Simulation summary

Compound; Space group; System; Theory; Remark; Highest phonon wavenumber at q = 0 (without LO–TO splitting) [1/cm]; measured
hexagonal MoSSe; P63mc; biaxial ε_∥ = +0.8%, (0001) plane; MACE-MPA-0+D3(BJ) (machine-learned potential); without LO-TO splitting; 428; MoSSe (P3m1): highest zone-centre phonon 442 cm⁻¹ (film, 1 layer, 10 K, Raman)
tetragonal Ca2SrZr3O9; P4/mmm; -; rigid-ion Morse (force field); without LO-TO splitting; 929; -
tetragonal Co2NiSi6; I4/mmm; biaxial ε_∥ = +1.2%, (001) plane; DFT (PBE); without LO-TO splitting; 404; -
MgZnO2; Pmc21; +2% uniaxial strain along [100]; DFT (PBEsol); without LO-TO splitting; 544; -